{"compound": "SSeZr", "space_group": "P3m1", "system": "free-standing 2D crystal, 2 layers", "method": "PBE+D3(BJ)", "cleavage energy [J m⁻²]": 0.45}
{"compound": "Sc2VN3", "space_group": "P-3m1", "system": "(10-10) surface, 7.9 Å film", "method": "RPBE", "DOS within ~0.2 eV of EF [states/eV per atom]": 0.421}
{"compound": "MoS3Se3W2", "space_group": "Cm", "system": "free-standing 2D crystal, 1 layer", "method": "PBE+D3(BJ)", "formation energy from the elements [eV per atom]": -0.69}
{"compound": "palladium monosilicide (PdSi)", "space_group": "P213", "method": "DFT (PBE)", "a [angstrom]": 4.887, "density ρ [g/cm^3]": 7.656, "average nearest-neighbor distance [angstrom]": 2.584, "minimum interatomic distance [angstrom]": 2.584, "experiment": "PdSi (MnP type, Pnma): density = 7.62 g/cm³ (X-ray density)"}
{"compound": "cubic aluminum antimonide", "method": "SevenNet-l3i5 (machine-learned potential)", "cell volume per atom [Å^3/atom]": 30.3, "experiment": "volume = 28.86 Å³/atom (diffraction)"}
{"compound": "CdS3Zn2", "space_group": "P3m1", "method": "r2SCAN meta-GGA", "a [angstrom]": 3.912, "c-axis lattice parameter [angstrom]": 9.708}
{"compound": "(010)-oriented Si4TiV surface", "space_group": "P21/m", "system": "5.3 Å film", "method": "DFT-LDA", "DOS within ~0.2 eV of EF [states/eV per atom]": 0.591}
{"compound": "half-Heusler LuNiSb", "space_group": "F-43m", "system": "(110) surface, 6.6 Å film", "method": "r2SCAN meta-GGA", "work function φ [eV]": 3.92}
{"compound": "alpha-SnO", "space_group": "P4/nmm", "system": "Sb substituting for Sn, 12.5% Sb", "method": "rev-vdW-DF2", "DOS within ~0.4 eV of EF [states/eV per atom]": 0.120}
{"compound": "lanthanum iodide (LaI3)", "space_group": "R-3", "system": "free-standing 2D crystal, 1 layer", "method": "PBE+D4", "valence band maximum below the vacuum level [eV]": 6.82}
{"compound": "SnSi3C2Ge2", "space_group": "P3m1", "method": "PET-OMat-S (machine-learned potential)", "incompressibility [GPa]": 93}
{"compound": "AgMo", "space_group": "P21/m", "method": "DFT (PBEsol)", "minimum interatomic distance [angstrom]": 2.566}
{"compound": "(100)-oriented AgAl6 surface", "space_group": "C2/m", "system": "8.7 Å film", "method": "EAM (force field)", "surface energy [J m⁻²]": 1.10}
{"compound": "molybdenum mononitride (MoN)", "space_group": "P63/mmc", "method": "DFT (PBEsol)", "DOS within ~0.4 eV of EF [states/eV per atom]": 0.447}
{"compound": "yttrium orthoaluminate (YAlO3)", "space_group": "R-3c", "system": "(11-20) slab, 7.9 Å film", "method": "DFT (PBE)", "electron affinity (EA) [eV]": 2.49}
{"compound": "orthorhombic PtSi", "space_group": "Pnma", "system": "Zn substituting for Pt, 6.25% Zn", "method": "DFT (PBEsol)", "DOS within ~0.4 eV of EF [states/eV per atom]": 0.255}
{"compound": "Ti3O5", "space_group": "Cmcm", "system": "(001) surface, 9.9 Å film", "method": "DFT (PBE)", "work function φ [eV]": 3.00}
{"compound": "Ge2PdPt3Si2", "space_group": "Pm", "method": "DFT (PBEsol)", "formation energy from the elements [eV per atom]": -0.62}
{"compound": "hafnium silicate (HfSiO4)", "space_group": "I-4m2", "system": "neutral Si-on-Hf antisite defect, under +1% of biaxial strain in the (001) plane (on the ordered crystal's own axes), 24-atom cell, from the pure elements", "method": "MACE-MPA-0 (machine-learned potential)", "energy of formation [eV]": 2.72}
{"compound": "rock salt niobium carbide", "space_group": "Fm-3m", "system": "neutral missing C atom, 54-atom cell", "method": "DFT (PBEsol)", "DOS within ~0.4 eV of EF [states/eV per atom]": 0.390}
{"compound": "Mo2NbSe8W", "space_group": "P-6m2", "system": "Bi substituting for Se (site 4 of 4), 1 in 24", "method": "PET-OMat-S (machine-learned potential)", "remark": "doubtful: it includes the strain energy of another functional's geometry", "substitutional energy [eV]": 1.93}
{"compound": "ordered Ge0.1Si0.9", "space_group": "R3m", "system": "P substituting for Si (site 9 of 9), 11.1% P", "method": "DFT (PBEsol)", "a [angstrom]": 3.892, "c-axis lattice parameter [angstrom]": 45.97, "doped-site bond distance d_avg, averaged over the 4 nearest neighbours [angstrom]": 2.335, "volume change per atom [%]": -0.993}
{"compound": "Sb2SnTe4", "space_group": "R-3m", "system": "free-standing 2D crystal, 2 layers", "method": "rVV10", "valence band maximum below the vacuum level [eV]": 4.91}
{"compound": "LaScAl2O6", "space_group": "Imm2", "system": "(100) surface, 10.6 Å film", "method": "DFT (PBEsol)", "remark": "doubtful: the cells may differ in a second way, such as a distortion that only some of them made, so their differences needn't come from the stated change", "surface energy [J m⁻²]": 1.25}